Computed values

1. CdHg₄Se₅ (I4̄m2): AM05 (remark: doubtful: it includes the strain energy of another functional's geometry) energy of formation -0.35 eV/atom
2. In₂AlAs₂Sb (010) (Imm2), 6.4 Å film: r²SCAN electron affinity 4.63 eV
3. TaMoSe₄ (P6̄m2), neutral Se-on-Ta antisite (Se_Ta), 24-atom cell: PBE+D3(BJ) density of states within about 0.4 eV of the Fermi level 0.217 states/eV per atom
4. VPBr (P3m1), 2D slab, 2 layers: optB88-vdW (remark: doubtful) work function 5.10 eV
5. tetragonal lead tungstate: PBE energy of formation -1.96 eV/atom; vs measured: formation enthalpy -1121 kJ/mol (298 K)
6. K₄NaCl₅ (100) (C2/m), 19.1 Å film: HSE06 theoretical band gap 4.69 eV
7. Sc2InGaN4 (I4/mmm): PBE lattice constant a 4.518 Å, lattice constant c 9.018 Å
8. Ga₂AlSb₃ (100) (Imm2), 8.8 Å film: PBE theoretical smallest direct gap 0.835 eV
9. α-GeSe (Pnma), sheet, 2 layers: HSE06@PBE electron affinity 3.30 eV; vs measured: GeSe (Pnma): electron affinity 4.27 eV (ionisation energy less the band gap)
10. WPSb (Cmc21), (010) surface, 12.1 Å film: PBEsol surface energy 1.22 J/m2
11. wolframite-type scandium niobate (P2/c): PBEsol density 4.844 g/cm³, mean distance to the nearest neighbour 1.940 Å, lattice constant a 4.812 Å, lattice constant b 5.667 Å, lattice constant c 5.076 Å, β of the conventional cell 91.15 °
12. MoO3-II (P21/m), sheet, 2 layers: PBE0@PBE ionization energy 9.96 eV; vs measured: MoO3 (Pnma): ionisation energy 9.5 eV